Crystal & Symmetry & System & experiment & Method & Remark & Result \\
\hline
Ca2NiN2 & C2/m & -0.5% uniaxial strain along [010] & unstrained Ca2NiN2 (I4/mmm): volume = 15.56 Å³/atom (297 K, diffraction) & DFT-PBEsol & - & mean atomic volume 14.6 Å³/atom \\
Lu$_2$Ge$_2$O$_5$ & P$\bar{3}$m1 & fixed Sc$_2$Ge$_2$O$_5$ cell & - & rev-vdW-DF2 & doubtful & direction-averaged hole mass m$_h$ (harmonic mean) 1.340 m_0 \\
post-perovskite Fe$_2$O$_3$ & - & ε$_{biax}$ = -1.6% in the (001) plane & - & DFT-PBEsol & doubtful & E$_{strain}$ 6.310 meV per atom; average in-plane normal stress (+ tensile, − compressive) -7.475 GPa \\
phi-AgIn$_2$ & - & uniaxially strained by +1% along [110] & - & DFT-r2SCAN & - & density of states within about 0.2 eV of the Fermi energy 0.381 states/eV per atom \\
Sr$_2$CaIrS$_6$ (strontium calcium iridium sulfide) & P2$_1$/c & - & - & DFT-PBEsol & without LO-TO splitting & highest-frequency Γ mode without LO–TO splitting 430 cm⁻¹ \\
IrO$_2$ (iridium oxide) & P4$_2$/mnm & +3.38% shear deformation between [100] and [001] & - & vdW-DF-C09 & - & density of states within about 0.2 eV of the Fermi energy 0.473 states/eV per atom; E$_{strain}$ 4.124 meV per atom; tangential stress 3.655 GPa \\
Rb-Li-Ag-Bi compound Rb$_3$LiAg$_2$Bi$_2$ & Pm & - & - & DFT-PBEsol & - & lowest zone-center optical phonon frequency (negative if imaginary) 36.30 cm⁻¹ \\
KLi2LaCl6 & R3 & - & - & DFT-r2SCAN & doubtful & direction-averaged hole mass m$_h$ (harmonic mean) 2.440 m_0 \\
Sc-Au-Sn compound ScAu$_4$Sn & F$\bar{4}$3m & - & - & SevenNet-0 (machine-learned potential) & - & mean atomic volume 20.4 Å³/atom \\
Ag-Au-Ni-Sn compound AgAuNiSn & P3m1 & - & - & DFT-r2SCAN & - & density of states within about 0.2 eV of the Fermi energy 0.360 states/eV per atom; Fermi-surface average of v$_F$ 6.262 10⁵ m/s \\
Hf$_3$AlN (hafnium aluminum nitride) & Cmcm & - & Hf3AlN (phase not stated): shear modulus = 100 GPa (ceramic), Young's modulus = 246 GPa (ceramic) & DFT-PBEsol & - & density of states within about 0.2 eV of the Fermi energy 0.471 states/eV per atom; Hill-averaged shear modulus G$_H$ 104.4 GPa; polycrystalline Young's modulus (Hill) 257.6 GPa; VRH Poisson's ratio 0.234; longitudinal wave velocity of the polycrystalline aggregate 5.064 km s⁻¹; v$_t$ (polycrystal) 2.986 km s⁻¹ \\
Mo-Fe-Ni compound Mo$_5$Fe$_3$Ni$_2$ & Cm & pressurized to 10 GPa & - & DFT-r2SCAN & - & mean atomic volume 13.0 Å³/atom \\